DFT results

1. Ge2 Mo1 Si2 W1 (P4mm, tetragonal): DFT-r2SCAN formation energy -0.16 eV per atom
2. As1 In2 P1 (P-4m2, tetragonal): DFT (LDA) formation energy -0.22 eV per atom
3. Mo1 N4 Zr3 (P-6m2, hexagonal): DFT-r2SCAN formation energy -1.41 eV per atom
4. Nb2MoN3 (P-6m2): DFT-r2SCAN formation energy -1.01 eV per atom
5. scheelite-type SrMoO4 (I41/a): DFT-r2SCAN formation energy -2.81 eV per atom; vs experiment: formation enthalpy -1549 kJ/mol (298 K, Kubaschewski's thermochemical tables)
6. dinickel boride (I4/mcm, tetragonal): DFT-r2SCAN (remark: doubtful: it includes the strain energy of another functional's geometry) formation energy -0.29 eV per atom; vs experiment: formation enthalpy -63.8 kJ/mol (tetragonal, 298 K)
7. MoGeSi (Fdd2): SCAN (remark: doubtful: it includes the strain energy of another functional's geometry) formation energy -0.18 eV per atom
8. ZrNiGe half-Heusler: DFT-PBE formation energy -0.79 eV per atom
9. CsCl-type MgSc: DFT-PBEsol formation energy -0.03 eV per atom
10. C4 Si3 Ti1 (P3m1, trigonal): SCAN (remark: doubtful: it includes the strain energy of another functional's geometry) formation energy -0.26 eV per atom
11. perovskite potassium magnesium fluoride: WC formation energy -3.29 eV per atom
12. C3 Sb4 (R-3m, rhombohedral): PET-OMAD-S (machine-learned potential) formation energy 1.17 eV per atom